Computed values

Within LDA, Ag2NiSi in P63/mmc is found to have a cell volume per atom of 14.4 Å3/atom.
A15 Nb3Rh was studied in LDA, where its cell volume per atom equals 16.4 Å3/atom. Measurements on Nb3Rh (Pm-3n) find a volume of 16.73 Å³/atom (diffraction).
Ga6N2P2SbAs in P1 was studied in PET-MAD-S 1.6 (machine-learned potential), where its lowest optical phonon frequency at Γ (imaginary shown as negative) equals 71.59 cm⁻¹.
Within r2SCAN+D3(BJ), Ag2Bi2O2SSe in P4mm is found to have a unit-cell parameter a of 3.948 angstrom, a unit cell dimension c of 9.293 angstrom, a D_calc of 8.903 g/cm^3 and a mean nearest-neighbour distance of 2.509 angstrom.
Within MACE-MPA-0 (machine-learned potential), Cd2Zn2SSe3 in P3m1 is found to have a formation energy per atom of -0.67 eV per atom.
In3P2As in P63mc was studied in LDA, where its cell volume per atom equals 25.6 Å3/atom.
Within HSE06, CsCl-type titanium aluminide is found to have a near-Fermi-level density of states (DOS, window half-width ≈ 0.2 eV) of 0.565 states/eV per atom and an average electron speed at the Fermi level of 5.123 10⁵ m/s.
Within GGA-PBEsol, In2Sc3N5 in R3m is found to have a formation energy per atom of -1.01 eV per atom.
CuCNTe in P63mc was studied in GGA-PBEsol, where its C13 equals 24.80 GPa, its C33 equals 157.1 GPa, its C44 equals 7.57 GPa, its Hill-averaged Poisson ratio equals 0.350, its longitudinal wave velocity of the polycrystalline aggregate equals 3.950 km/s and its transverse acoustic velocity vT in polycrystalline form equals 1.899 km/s.
KErS2 in R-3m was studied in SevenNet-0 (machine-learned potential) (remark: not the ground state), where its cell volume per atom equals 25.8 Å3/atom. Experimentally, KErS2 (R-3m) has a volume of 25.17 Å³/atom (296 K, diffraction).
Sr2Ca2Bi2S in I4/mmm was studied in r²SCAN, where its hole conductivity effective mass (directional harmonic mean) equals 0.281 m₀.
Within HISS, AgCuAsO4 in I-4 (remark: doubtful: it relaxed to a cell whose proportions differ from the given one's by over 8%) is found to have a calculated VBM–CBM gap of 3.87 eV.
WVC2 in Pmm2 was studied in GGA-PBEsol, where its near-Fermi-level density of states (DOS, window half-width ≈ 0.2 eV) equals 0.731 states/eV per atom, its average electron speed at the Fermi level equals 3.049 10⁵ m/s, its Voigt–Reuss–Hill shear modulus equals 204.8 GPa, its VRH Young's modulus equals 513.0 GPa, its Hill-averaged Poisson ratio equals 0.253 and its longitudinal wave velocity of the polycrystalline aggregate equals 7.467 km/s.
Within HSE06, Ge3Pb5 in R3m is found to have a cell volume per atom of 34.2 Å3/atom.
Hf4IrAu in P4/mmm was studied in PET-MAD-S 1.6 (machine-learned potential), where its cell volume per atom equals 19.6 Å3/atom.
Cu4TiSe4 in I-42m was studied in GGA-PBEsol, where its formation energy per atom equals -0.48 eV per atom.
K2CaH3F in Immm (+1% biaxial strain in the (001) plane) was studied in HSE06, where its calculated smallest direct gap equals 4.511 eV, its total energy per atom referenced to zero strain equals 0.784 meV/atom and its average in-plane stress (σxx + σyy)/2 (tensile > 0) equals 0.628 GPa.
Within LAK, SrTaIr2Al in I-4m2 is found to have a cell volume per atom of 20.6 Å3/atom.
Within LDA, SrAuSi in P-6m2 is found to have a lowest optical phonon frequency at Γ (imaginary shown as negative) of 101.6 cm⁻¹.
Within r²SCAN, ordered Mg0.4Cd0.2Zn0.4O in Imm2 is found to have a calculated smallest direct gap of 1.497 eV.
Within WC, TiNb4 in R-3m is found to have a near-Fermi-level density of states (DOS, window half-width ≈ 0.2 eV) of 1.538 states/eV per atom.
Within QSGW, ordered Mg0.5Hg0.5S in R-3m (at 4 GPa) is found to have a calculated VBM–CBM gap of 3.08 eV.
Within GGA-PBEsol, Li2Cd2BrCl5 in P1 is found to have a formation energy per atom of -1.39 eV per atom.
TiMnCoSn in F-43m ((001) biaxial strain, ε = +1.5%) was studied in GGA-PBEsol, where its lowest optical phonon frequency at Γ (imaginary shown as negative) equals 210.1 cm⁻¹.
Ca2AgCuS4 in C2/m was studied in PET-OMAD-S (machine-learned potential), where its lowest optical phonon frequency at Γ (imaginary shown as negative) equals 32.62 cm⁻¹.
Within Stillinger-Weber (force field), ordered ZnS0.25Se0.5Te0.25 in Pmm2 (+3.6% [100]/[010] shear strain) is found to have a total energy per atom referenced to zero strain of 2.373 meV/atom and a shear component of the stress tensor of 0.894 GPa.
RbTlO2 in R-3m (on the lattice of RbLaO2) was studied in GGA-PBEsol (remark: doubtful), where its hole conductivity effective mass (directional harmonic mean) equals 1.531 m₀.
AgGeSb in F-43m was studied in GGA-PBEsol, where its near-Fermi-level density of states (DOS, window half-width ≈ 0.2 eV) equals 0.247 states/eV per atom and its average electron speed at the Fermi level equals 6.265 10⁵ m/s.
Cu2PtIn in I4/mmm was studied in GGA-PBEsol, where its C13 equals 149.8 GPa, its C33 equals 167.8 GPa, its C44 equals 65.17 GPa, its polarization-averaged intraband plasma energy equals 7.897 eV, its Drude plasma frequency for light polarized in the basal plane equals 7.847 eV and its (ρλ)_avg over directions equals 7.920 10⁻¹⁶ Ω m².
LuCuO2 in R-3m was studied in GGA-PBEsol (remark: doubtful), where its hole conductivity effective mass (directional harmonic mean) equals 1.382 m₀.
rubidium hexafluorotungstate(V) (RbWF6) in R-3 was studied in PET-OMat-S (machine-learned potential), where its incompressibility equals 15 GPa.
Within HSE06, ordered Ti0.5Hf0.5Si in Pmc21 is found to have a near-Fermi-level density of states (DOS, window half-width ≈ 0.2 eV) of 0.192 states/eV per atom.